DFT results

r2SCAN predicts that BeCN$_2$ in I$\bar{4}$m2, no. 119 (at 2.5 GPa) has an atomic volume of 9 Å³/atom.
PET-MAD-S 1.6+D3(BJ) (machine-learned potential) gives Be$_3$HgS$_3$Se in R3m, no. 160 (-1% uniaxial strain along [11-20]) an atomic volume of 17 Å³/atom.
PET-MAD-S 1.6 (machine-learned potential) gives AlNaSi in P$\bar{6}$m2, no. 187 an atomic volume of 23 Å³/atom. Measurements on AlNaSi (P4/nmm) find a volume of 21.03 Å³/atom (diffraction).
HSE06 gives Al$_2$ScN$_3$ in P$\bar{6}$m2, no. 187 (+1.5% uniaxial strain along [1-100]) an atomic volume of 11 Å³/atom.
vdW-DF-cx predicts that As2SSe2 in R-3m (+3% biaxial strain in the (0001) plane) has an atomic volume of 23 Å³/atom.
rev-vdW-DF2 predicts that AlW$_2$ in I4/mcm, no. 140 has an atomic volume of 15 Å³/atom.
HSE06 gives infinite-layer SrCuO2 in P4/mmm (+0.75% uniaxial strain along [100]) an atomic volume of 13 Å³/atom.
MS-B86bl predicts that Ta$_2$ZrN in P4/nmm, no. 129 has an atomic volume of 15 Å³/atom.
PET-MAD-S 1.6 (machine-learned potential) predicts that TlLiNa$_2$I$_4$ in Cmmm, no. 65 (-1% biaxial strain in the (010) plane) has an atomic volume of 34 Å³/atom.
MS2 gives L12 TiIr3 in Pm-3m (-2% biaxial strain in the (111) plane) an atomic volume of 14 Å³/atom. Measurements on unstrained TiIr3 (Pm-3m) find a volume of 14.36 Å³/atom (diffraction).
LDA gives Hf3TiSe5Te3 in P3m1 an atomic volume of 24 Å³/atom.
PET-OMat-S (machine-learned potential) gives Ag$_2$Cu$_3$Ni in P$\bar{3}$m1, no. 164 an atomic volume of 14 Å³/atom.
PBEsol gives Cd$_4$PbSe$_5$ in Imm2, no. 44 an atomic volume of 30 Å³/atom.
HSE06 predicts that Bi$_4$Sr$_3$BaCs$_4$ in I$\bar{4}$2m, no. 121 has an atomic volume of 52 Å³/atom.
HISS gives MnCuGdGe$_2$ in I$\bar{4}$m2, no. 119 (-3.6% biaxial strain in the (100) plane) an atomic volume of 17 Å³/atom.
vdW-DF3-opt2 predicts that beta-TiAl$_2$O$_5$ (-2% uniaxial strain along [001]) has an atomic volume of 10 Å³/atom.